First-principles data

Pt<sub>5</sub>Rh<sub>3</sub> in I4/mmm, tetragonal, +1% equibiaxial strain in (001)
functional: PET-OMat-S (machine-learned potential)
average volume per atom: 15.1 A^3/atom

VWO<sub>5</sub> in I4mm, tetragonal
functional: DFT-PBEsol
density of states within about 0.2 eV of the Fermi energy: 0.315 states/eV per atom

rock-salt RbI in Fm-3m
functional: DFT-r2SCAN
static dielectric constant: 4.8
observed: static permittivity = 5 (NaCl type)

TiSnTe<sub>4</sub> in P3m1, trigonal
functional: PET-OMat-S (machine-learned potential)
remark: doubtful: it includes the strain energy of another functional's geometry
E<sub>form</sub>: -0.37 eV/atom

Bi<sub>7</sub>AsSe<sub>4</sub> in P3m1, trigonal, strained +3% in shear between [1-100] and [0001]
functional: PBE+D3(BJ)
avg. NN distance r<sub>NN</sub>: 2.964 Å
shortest center-to-vertex distance in the Se coordination polyhedron: 2.912 Å
longest Se bond length in the first coordination shell: 3.332 Å

As<sub>2</sub>SeTe<sub>2</sub> in R3m, rhombohedral
functional: PBE+D3(BJ)
D<sub>calc</sub>: 6.384 g/cm3
avg. NN distance r<sub>NN</sub>: 2.782 Å
a-axis lattice constant: 3.972 Å
lattice constant c: 27.65 Å
shortest Te nearest-neighbor distance: 2.808 Å

2H-TaS<sub>2</sub>
functional: DFT (LDA)
remark: without LO-TO splitting
highest-frequency Γ mode without LO–TO splitting: 403 cm⁻¹
observed: highest zone-centre phonon = 404 cm⁻¹ (2H, single crystal, 300 K, Raman spectroscopy)

filled skutterudite EuOs<sub>4</sub>Sb<sub>12</sub>
functional: DFT-r2SCAN
magnetization M: 0.34 Bohr magnetons per atom
observed: saturation moment per atom = 0.353 μB (filled skutterudite, single crystal, printed per Eu)

LiNbO<sub>3</sub> in C2/m, monoclinic, +1% [010] uniaxial strain, lateral dimensions fixed
functional: r2SCAN+rVV10
E<sub>strain</sub>: 0.795 meV atom⁻¹
axial stress under uniaxial loading (tensile positive): 2.163 GPa

PbS in Fm-3m, on the lattice of PbSe
functional: PET-OMAD-S (machine-learned potential)
modulus of rigidity (Hill average): 21.62 GPa
aggregate Young's modulus Y (VRH): 54.35 GPa
C<sub>11</sub>: 87.28 GPa
C<sub>12</sub>: 12.19 GPa
C<sub>44</sub>: 14.69 GPa
Poisson's ratio from the Hill-averaged bulk and shear moduli: 0.257
observed: unstrained PbS (Fm-3m): Young's modulus = 70.2 GPa (300 K, from measured sound speeds, ultrasonic pulse-echo), C12 = 29.8 GPa (300 K), Poisson's ratio = 0.27 (295 K, Voigt-Reuss-Hill average of measured elastic constants); unstrained PbS (cubic, Fm-3m): shear modulus = 33 GPa (293 K, polycrystal average from single-crystal data); unstrained PbS (galena, Fm-3m): C44 = 25 GPa (single crystal, 298 K); unstrained PbS (rock salt, Fm-3m): C11 = 126.1 GPa (300 K)

CaZn2 in Imma, at 3 GPa
functional: DFT (LDA)
calculated energy band gap: 0.00 eV

Co5Pd in R32
functional: SevenNet-0 (machine-learned potential)
K<sub>0</sub>: 178 GPa

BeBrCl in Ima2, orthorhombic, uniaxially strained by +1% along [001]
functional: PET-OMat-S+D3(BJ) (machine-learned potential)
average volume per atom: 24.4 A^3/atom

RbVAs2O8 in R-3
functional: DFT-r2SCAN
magnetization M: 0.00 Bohr magnetons per atom

ordered Hf<sub>0.25</sub>Ti<sub>0.75</sub>O<sub>2</sub> in Immm, orthorhombic
functional: DFT-r2SCAN
average volume per atom: 10.9 A^3/atom

BaSnGe<sub>3</sub>O<sub>9</sub> in P-6c2, hexagonal
functional: DFT-PBEsol
a-axis lattice constant: 6.925 Å
lattice constant c: 10.33 Å
D<sub>calc</sub>: 4.784 g/cm3
avg. NN distance r<sub>NN</sub>: 1.843 Å
shortest center-to-vertex distance in the Ba coordination polyhedron: 2.779 Å
longest Ba bond length in the first coordination shell: 2.779 Å
observed: a = 6.894, c = 10.233 Å (diffraction)